First-principles data

Task: estimate the r²SCAN+U result for rhombohedral FeScF₆ in R3̄, No. 148.
Answer: elastic constant C15 -2.3 GPa

Task: estimate the DFT-r2SCAN result for triclinic Cr₂Rh₉Pt in P1̄, No. 2.
Answer: DOS at the Fermi level (SOC included) 1.02 per eV per atom and cohesive energy including spin-orbit coupling 5.05 eV per atom

Q: What does DFT-HSE06 give for monoclinic Fe₂VBr₈ in C2/m, No. 12?
A: The calculated VBM–CBM gap is 1.97 eV.

Q: What does r²SCAN+rVV10 give for monoclinic Li₂Al₂Te₃Se in C2, No. 5?
A: The energy offset between the first and second valence bands is 0.14 eV.

Task: estimate the r²SCAN shifted to the HSE06 gap result for trigonal Rb₃Pm(BO₃)₂ in P3̄m1, No. 164 (remark: 4f levels left out).
Answer: E_onset (direct absorption, α = 1/μm) 5.50 eV, calculated absorption onset energy minus bandgap 1.13 eV, E_onset (direct absorption, α = 10/μm) 6.70 eV, α at 589 nm (direct transitions only) 0.00 per μm and limiting efficiency of a 0.5-micrometre-thick solar cell based on the direct absorption spectrum 0.0 %

Task: estimate the DFT-r2SCAN result for orthorhombic Y₆ScPd₃ in Cmc2₁, No. 36.
Answer: magnetic moment 0.03 μB per atom

Q: What does DFT-r2SCAN give for Nb5ZnB2 in I4/mcm?
A: The unscreened free-electron (Drude) plasma energy is 3.11 eV, the lowest bare plasma energy over all polarisations is 3.05 eV, the lowest plasmon energy is 20.74 eV, the solar absorptance α_s (opaque) is 42 %, the daylight transmission at 10 nm thickness is 21 % and the width of the hyperbolic region is 0.00 eV.

Q: What does DFT-r2SCAN give for Na2MgB4N4H20 in I41/a?
A: The shortest N–H bond length is 1.02 Å, the shortest B–H bond length is 1.23 Å, the shortest Mg–N bond length is 2.08 Å and the shortest Na–H bond length is 2.30 Å.

Task: estimate the DFT-r2SCAN result for rhombohedral NbMn₃ in R3̄m, No. 166.
Answer: maximum sphere-projected spin moment 3.20 μB

Q: What does r²SCAN+rVV10 give for monoclinic Rb₂CaCd₂Te₄ in C2/m, No. 12?
A: The formation energy per atom is -1.14 eV per atom.

Task: estimate the DFT-r2SCAN result for NaLi3FeH6 in R-3m.
Answer: Bader volume averaged over Na sites 10.4 Å^3, Bader volume averaged over Li sites 3.5 Å^3, Bader volume averaged over Fe sites 11.9 Å^3 and Bader volume averaged over H sites 11.6 Å^3

Q: What does DFT-r2SCAN give for tetragonal Hf₂FePdCu₂Al₂ in P4̄m2, No. 115?
A: The magnetic moment is 0.00 μB per atom.

Q: What does DFT-r2SCAN give for V4CN in C2/m?
A: The incompressibility is 246 GPa.

Task: estimate the DFT-HSE06 result for cubic K₂CdZnF₆ in Fm3̄m, No. 225.
Answer: calculated VBM–CBM gap 5.60 eV

Q: What does DFT-r2SCAN give for orthorhombic Cr₅Rh₆Ga in Immm, No. 71?
A: The magnetic moment is 0.00 μB per atom.

Q: What does DFT-r2SCAN give for olivine-type CaMgGeO₄?
A: The energy offset between the first and second valence bands is 0.00 eV.

Q: What does DFT-HSE06 give for monoclinic AgHf(BO₃)₂ in C2/c, No. 15?
A: The calculated VBM–CBM gap is 1.82 eV.

Task: estimate the r²SCAN + SOC result for monoclinic BaTi(PO₄)₂ in C2/m, No. 12.
Answer: valence-band spin splitting 0.00 meV, valence-band linear Rashba/Dresselhaus spin-splitting coefficient 0.00 eV Å, conduction-electron spin splitting 0.00 meV and spin-splitting strength α in the conduction band 0.00 eV Å

Q: What does DFT-r2SCAN give for rhombohedral LaAg₄ZnAl₂ in R3̄m, No. 166?
A: The CIELAB lightness is 81, the CIELAB a* is -3, the b* (CIELAB color) is 6 and the chroma C* is 7.

Task: estimate the DFT-r2SCAN result for orthorhombic La₃Rh₄As₄ in Immm, No. 71.
Answer: cell volume per atom 20.2 A^3/atom

Task: estimate the r²SCAN+rVV10 result for La5SbSe4 in I4/mmm.
Answer: DOS at the Fermi level (SOC included) 0.53 per eV per atom

Q: What does DFT-r2SCAN give for rhombohedral Y₂CSe in R3m, No. 160?
A: The valence-band hole effective mass within the ab plane is 0.60 m_0 and the hole mass parallel to the c-axis is 0.90 m_0.

Experimentally, CaPdPb (P-62m) has a volume of 23.00 Å³/atom (diffraction).
Task: estimate the DFT-r2SCAN result for hexagonal CaPdPb in P6̄2m, No. 189.
Answer: cell volume per atom 23.2 A^3/atom

Q: What does r²SCAN+U give for triclinic MnVWO₆ in P1̄, No. 2?
A: The elastic constant C24 is 7.5 GPa, the elastic constant C25 is -0.9 GPa, the elastic constant C26 is -1.3 GPa, the elastic constant C34 is 4.0 GPa, the elastic constant C35 is -1.0 GPa and the elastic constant C36 is -1.6 GPa.